[r²SCAN+rVV10] Li2SO4·H2O [P21, No. 4]: formation energy from the elements = -1.8 eV per atom; vs expt.: formation enthalpy = -411.57 kcal/mol for Li2SO4(H2O) (298 K)
[BLYP] C14 Laves phase HfMn2: V/N = 15 Å³/atom; vs expt.: volume = 14.79 Å³/atom (diffraction)